Task: estimate the r²SCAN result for BeCdPb2S4 (P3m1, trigonal).
Answer: heat of formation -0.60 eV atom⁻¹

Task: estimate the r²SCAN result for Sn4Cu2Ni (R-3m, rhombohedral) ((0001)-plane biaxial strain: -3%).
Answer: εzz (z normal to the (0001) plane) 3.008 %

Task: estimate the r2SCAN+rVV10 result for Ge3Sc2Se3Te3 (R3m) (at 1 GPa).
Answer: calculated electronic band gap 0.00 eV

Q: What does r²SCAN give for ScBr2I (C2/m) (-1.2% biaxial strain in the (001) plane)?
A: The me* is 1.36 m₀.

Q: What does SevenNet-0 (machine-learned potential) give for tetragonal perovskite SnSrO3 ((001)-plane biaxial strain: +3%)?
A: The E_strain is 17.80 meV/atom and the average in-plane stress (σxx + σyy)/2 (tensile > 0) is 6.665 GPa.

Task: estimate the CHGNet 0.3.0 (machine-learned potential) result for H8Zn3P2O12 (P2_1/c, monoclinic).
Answer: cell volume per atom 9.6 Å³ per atom
Experimentally, H8Zn3P2O12 (Pnma) has a volume of 9.72 Å³/atom (diffraction).

Task: estimate the r2SCAN+D3(BJ) result for 1T-SnSe2.
Answer: cell volume per atom 26.3 Å³ per atom
In experiments on it, the volume is 25.74 Å³/atom (diffraction).

Task: estimate the BEEF-vdW result for AlLiAuSc (F-43m, cubic).
Answer: heat of formation -0.58 eV atom⁻¹